Computed values

## monoclinic In3Ga2P4Sb (Cm), (010) facet, d_slab = 4.1 Å
r2SCAN results
theoretical smallest direct gap: 2.004 eV

## tetragonal Cs2TiBr5I (I4mm), (100) facet, d_slab = 3.8 Å
HSE06 results
theoretical smallest direct gap: 2.606 eV

## monoclinic ScSb5Se6Te3 (Cm), free-standing 2D crystal, 1-layer-thick film
HSE06+D3 results
theoretical smallest direct gap: 1.444 eV

## Mg2Zn3S3Te2 (R3m)
HSE06 results
theoretical smallest direct gap: 1.559 eV

## orthorhombic Mo2SSe3 (Pmc2_1), free-standing 2D crystal, 1-layer-thick film
HISS results
theoretical smallest direct gap: 2.115 eV

## rhombohedral BaSnO3 (R-3), (11-20) facet, d_slab = 8.5 Å
HSE12 results
theoretical smallest direct gap: 4.403 eV
lab value: bulk BaSnO3 (cubic perovskite, Pm-3m): smallest direct gap = 3.57 eV (single crystal, 300 K, STEM-EELS)

## ScNiP (Pnma), (010) surface, 7.4 Å film
HSE06 results
theoretical smallest direct gap: 0.334 eV

## orthorhombic Ag2SiSe3 (Cmc2_1), (100) facet, d_slab = 18.0 Å
HISS results
theoretical smallest direct gap: 2.442 eV

## cubic Rb2LiAlH6 (Fm-3m)
HSE06 results
theoretical smallest direct gap: 3.779 eV

## SrMg2F6 (P-31m), (10-11) surface, 13.6 Å film
HSE06 results
theoretical smallest direct gap: 8.341 eV

## tetragonal In2Ga2AlAs5 (I-4m2)
HSE12s+SOC results
theoretical smallest direct gap: 1.057 eV

## Y2CF2 (P-3m1), (11-20) surface, 5.4 Å film
HSE03+SOC results
theoretical smallest direct gap: 0.971 eV

## trigonal CsInBiH (P3m1), (11-20) facet, d_slab = 4.8 Å
PBEsol results
theoretical smallest direct gap: 1.219 eV

## famatinite-type InGa3N4, (100) facet, d_slab = 9.3 Å
HSE06 results
theoretical smallest direct gap: 1.698 eV
lab value: In0.25Ga0.75N (alloy, wurtzite, P63mc): band gap = 2.71 eV (film, spectroscopic ellipsometry)

## rhombohedral Mg2Pb3S3Se2 (R3m)
r2SCAN results
theoretical smallest direct gap: 1.284 eV

## monoclinic Ge2PtS2Te2 (C2/m), free-standing 2D crystal, 2 layers thick
rVV10 results
theoretical smallest direct gap: 0.392 eV

## orthorhombic AgHgSI (P2_12_12_1)
GW (G0W0 from PBE) results
theoretical smallest direct gap: 2.556 eV

## rhombohedral SnGeSeTe (R3m), (010) facet, d_slab = 10.4 Å
HSE06 results
theoretical smallest direct gap: 0.878 eV

## Ba2AgSbO6 (I4/m), (100) surface, 5.6 Å film
HSE03 results
theoretical smallest direct gap: 1.240 eV

## monoclinic YInSe3 (P2_1/m), (100) facet, d_slab = 20.9 Å
HSE06 results
theoretical smallest direct gap: 2.481 eV

## NbMoS3Se (Cm), sheet, 1 layer
rVV10 results
remark: doubtful: the gap is so narrow that the bands may be crossed or inverted
theoretical smallest direct gap: 0.197 eV

## hexagonal CaO (P6_3/mmc), (10-10) facet, d_slab = 10.3 Å
r2SCAN results
theoretical smallest direct gap: 3.030 eV
lab value: bulk CaO (NaCl type, Fm-3m): smallest direct gap = 6.88 eV (single crystal, 2 K, direct gap at X point)

## tetragonal Ba2Se3 (I4_1md), (110) facet, d_slab = 10.7 Å
HSE06 results
theoretical smallest direct gap: 2.057 eV

## double perovskite MgLa2PtO6, (010) facet, d_slab = 5.6 Å
HSE06 results
theoretical smallest direct gap: 1.965 eV